Simulation summary

When hexacelsian (BaAl<sub>2</sub>Si<sub>2</sub>O<sub>8</sub>) in P-3 is calculated with DFT (PBEsol), the a-axis lattice constant is 5.294 Å, the c lattice constant is 7.840 Å, the theoretical density is 3.277 g/cm³ and the mean distance to the closest neighbouring atom is 1.726 Å. In experiments on it, a = 5.25, c = 7.84 Å (X-ray diffraction). In experiments on BaAl2Si2O8 (celsian, C2/c), the density is 3.37 g/cm³ (given as specific gravity). We ran DFT (r2SCAN) on hexagonal B2 La1 Rh3 in P6/mmm and found that its a-axis lattice constant is 5.490 Å, its c lattice constant is 3.141 Å, its theoretical density is 9.505 g/cm³ and its mean distance to the closest neighbouring atom is 2.383 Å. In experiments on it, a = 5.486, c = 3.136 Å (hexagonal kagome-layered structure, powder X-ray diffraction refinement).